First-principles data

WMoS3Se in P2/m by DFT-LDA -> mean electron effective mass 0.58 m_e
NbPdSi in P-62m, #189, (10-10) surface, thickness t = 3.7 Å by r2SCAN meta-GGA -> density of states within about 0.2 eV of the Fermi level 0.607 states/eV per atom
VWN<sub>2</sub> in P3m1, #156, Ni dopant on a vanadium site (site 3 of 3), 1 of 12 replaced by r2SCAN meta-GGA (remark: doubtful: the result may have an error that comes from the set-up or the analysis) -> mean distance from the doped site to its 6 nearest neighbours 2.181 Å
AuCuF<sub>6</sub> in P2<sub>1</sub>/c, #14, (010) surface, thickness t = 13.8 Å by HSE06 hybrid DFT (remark: doubtful: it includes the strain energy of another functional's geometry) -> surface energy 0.17 J/m2
Ta<sub>2</sub>AlC MAX phase, Ag dopant on a Ta site, 1 of 16 replaced by r2SCAN meta-GGA -> substitution energy 3.31 eV
ScPd<sub>5</sub>In<sub>2</sub> in I4/mmm, #139, neutral Sc-on-In antisite, 32-atom host supercell by rMS-RPBEl -> density of states within about 0.4 eV of the Fermi level 0.321 states/eV per atom
BaIr2BAs in I4mm, (100) surface, 6.0 Å film by r²SCAN+SOC (remark: doubtful) -> density of states within about 0.2 eV of the Fermi level 0.444 states/eV per atom
PbB<sub>2</sub>Se<sub>4</sub> in I422, #97, (100) surface, thickness t = 3.7 Å by HISS+SOC -> ionization energy 5.96 eV
ordered HgSe<sub>0.5</sub>Te<sub>0.5</sub> in P-4m2, #115, (100) surface, thickness t = 15.7 Å by DFT (PBEsol) -> surface energy 0.19 J/m2
Sr3Pd4Sb4 in Immm by r2SCAN meta-GGA -> lattice constant a 4.586 Å, lattice constant b 4.641 Å, lattice constant c 26.41 Å
Ti2GeO6 in P42/mnm by TASK -> mean electron effective mass 1.33 m_e
Ni<sub>3</sub>AuSn<sub>6</sub> in R-3m, #166, (11-20) surface, thickness t = 8.5 Å by r2SCAN meta-GGA -> mean distance to the nearest neighbour 2.595 Å, distance between the film's outermost nuclei 6.790 Å, shortest distance between two atoms 2.508 Å
FePt<sub>2</sub>Ni in P4/mmm, #123 by AM05 -> density of states within about 0.4 eV of the Fermi level 0.996 states/eV per atom, spin polarisation near the Fermi level -53.74 %, largest spin moment on one atom 3.156 μB
Rb<sub>2</sub>MnCu<sub>2</sub>Te<sub>4</sub> in C2/m, #12 by PET-OMat-S (machine-learned potential) -> volume 30.6 Å³/atom
Mg<sub>6</sub>AgAl in I4/mmm, #139, (100) surface, thickness t = 6.7 Å by DFT (PBEsol) -> work function 3.63 eV
MgLaPtIn3 in Pmma by DFT (PBEsol) -> formation energy -0.63 eV/atom
Cd<sub>2</sub>TaNbO<sub>7</sub> in Cm, #8 by HSE06 hybrid DFT -> median energy of the optical transitions 9.109 eV
WMo3Ru4 in P-6m2 by PET-OMAD-S (machine-learned potential) -> elastic constant C44 101.6 GPa, Poisson's ratio (Hill average) 0.361, longitudinal speed of sound in a polycrystal 5.867 km/s, transverse speed of sound in a polycrystal 2.734 km/s, elastic Debye temperature 377.2 K
RbLi2BiCl6 in R-3, (11-20) surface, 9.9 Å film by HISS (remark: doubtful: the cell's symmetry or starting geometry may have kept it from a lower structure) -> electron affinity 3.39 eV
Pb<sub>3</sub>SnSe<sub>3</sub>Te in Amm2, #38 by r2SCAN meta-GGA -> lattice constant a 4.401 Å, lattice constant b 12.46 Å, lattice constant c 8.858 Å
CaSnO<sub>3</sub> in R-3, #148, Ir dopant on a Sn site, 1 of 8 replaced by HSE06 hybrid DFT (remark: doubtful) -> theoretical widest gap near the Fermi level 1.783 eV; vs expt.: undoped CaSnO3 (R-3): band gap 4.4 eV (powder, optical absorption)
TaAl in I4<sub>1</sub>/amd, #141, (001) surface, thickness t = 10.7 Å by HSE03 -> theoretical band gap 0.00 eV; vs expt.: bulk TaAl (phase not stated): band gap 0 eV (metallic, no gap)
Mg<sub>2</sub>Zn<sub>6</sub>S<sub>5</sub>Se<sub>3</sub> in P3m1, #156, Ga dopant on a Zn site (site 3 of 6), 1 of 18 replaced by DD-r²SCANH (remark: doubtful) -> net spin moment of the cell 0.500 μB, largest spin moment on one atom 0.163 μB
WMo3Se6Te2 in Imm2, neutral W-on-Te antisite, 24-atom cell, from the pure elements by PET-MAD-S 1.6 (machine-learned potential) (remark: doubtful: it includes the strain energy of another functional's geometry) -> formation energy 4.58 eV